[DFT (PBEsol)] rock-salt CdTe (Fm-3m): density = 7.442 g/cm³, mean distance to the nearest neighbour = 2.991 Å, lattice constant a = 5.983 Å, mean distance from the Cd site to its 6 nearest neighbours = 2.992 Å; vs expt.: CdTe (zincblende, F-43m): density 5.87 g/cm³
[DFT (PBEsol)] Ga4PAs3 (Fmm2): density = 5.048 g/cm³, mean distance to the nearest neighbour = 2.398 Å
[DFT (PBE)] AlB2-type ZrB2: density = 6.099 g/cm³, mean distance to the nearest neighbour = 2.067 Å, lattice constant a = 3.168 Å, lattice constant c = 3.535 Å, mean distance from the Zr site to its 12 nearest neighbours = 2.543 Å; vs expt.: density 6.1 g/cm³ (theoretical density), a = 3.169, c = 3.53 Å
[DFT-LDA] HfO2 (P3121): density = 4.894 g/cm³, mean distance to the nearest neighbour = 1.924 Å, lattice constant a = 6.084 Å, lattice constant c = 6.683 Å, mean distance from the Hf site to its 4 nearest neighbours = 1.925 Å; vs expt.: HfO2 (phase not stated): density 10.2 g/cm³
[DFT (PBEsol)] BaIr2B2 (#139): density = 10.44 g/cm³, mean distance to the nearest neighbour = 2.377 Å, lattice constant a = 3.918 Å, lattice constant c = 11.26 Å, mean distance from the B site to its 4 nearest neighbours = 2.113 Å; vs expt.: a = 3.935 Å
[DFT (PBEsol)] BAlPSb (P3m1): density = 4.485 g/cm³, mean distance to the nearest neighbour = 2.168 Å, lattice constant a = 3.157 Å, lattice constant c = 8.173 Å, mean distance from the B site to its 4 nearest neighbours = 2.028 Å
[rev-vdW-DF2] SnCuO2 (#74): density = 5.188 g/cm³, mean distance to the nearest neighbour = 2.024 Å, lattice constant a = 5.360 Å, lattice constant b = 5.457 Å, lattice constant c = 9.378 Å, mean distance from the Cu site to its 4 nearest neighbours = 1.948 Å
[DFT (PBE)] BaRu2Bi2 (I4/mmm): density = 9.467 g/cm³, mean distance to the nearest neighbour = 2.887 Å, lattice constant a = 4.605 Å, lattice constant c = 12.53 Å, mean distance from the Bi site to its 4 nearest neighbours = 2.685 Å